DFT results

r²SCAN+D4 gives BiSb$_2$Se$_2$ (C2/m) an energy barrier for interlayer sliding of 1.38 meV/Å^2.
r2SCAN predicts that Ti$_2$SiN(0001) surface (P6$_3$/mmc) (slab: large) has an energy of fluorine adsorption with the regularized-restored SCAN (r²SCAN) functional of -3.03 eV.
RPBE predicts that Ni$_7$Zn$_6$Ge$_2$(110) surface (Fd$\bar{3}$m) has an E$_{ads}$ of COOH (RPBE) of -0.74 eV, an E$_{ads}$ of HCOO (RPBE) of -1.11 eV and a ΔE_COOH* − ΔE_HCOO* calculated with RPBE of 0.373 eV.
r²SCAN+rVV10 predicts that MnIn$_{36}$Te$_{18}$Se$_{17}$ (P3m1) has a ΔE$_f$ of -0.49 eV per atom.
DD-r²SCANH with spin-orbit coupling gives CaGa$_2$B$_2$O$_7$ (Cmcm) a calculated energy band gap of 7.94 eV.
DD-r²SCANH with spin-orbit coupling gives Zn(IO$_3$)(OH) (Cc) a calculated energy band gap of 6.32 eV.
r2SCAN predicts that SrCa$_{26}$(O$_2$)$_{27}$ (I4/mmm) has a net magnetization of 0.00 μB per atom.
Measurements on NbTe4 (P4/mcc) find a volume of 28.88 Å³/atom (diffraction). r²SCAN+rVV10 predicts that niobium tetratelluride (P4/mcc) has a cell volume per atom of 29.4 Å3/atom.
a calculation of effective masses (r²SCAN on HSE06's structure, without spin-orbit coupling) predicts that CdZn7Se8 (F-43m) has a m*$_{DOS}$,e of 0.12 mₑ, a valence-band DOS effective mass of 2.18 mₑ, a ⟨m$_h$*⟩ of 0.72 mₑ, a smallest vertical gap to the next band up among states near the conduction band edge of 1.21 eV, an electron effective mass in the lightest direction of 0.13 mₑ and a m*$_e$ along the heaviest axis of 0.13 mₑ.
r2SCAN gives CaMg$_7$Ga$_{16}$Si$_8$As$_{32}$(110) surface (I$\bar{4}$2m) a surface energy per unit area of 0.68 J/m².
r²SCAN, against HSE06's band edges gives interstitial Br in Ca$_3$MgO$_4$ (Cmmm) a donor ionisation energy (E$_C$ − E$_D$) of 2.58 eV, an acceptor level position above E$_v$ of 3.04 eV and a distance of the deepest charge transition level from the closer band edge of 2.58 eV.
r2SCAN gives Zr$_2$TaC$_2$(10$\bar{1}$) surface (C2/c) (slab: large) a *CO adsorption energy ΔE from r2SCAN of -4.16 eV.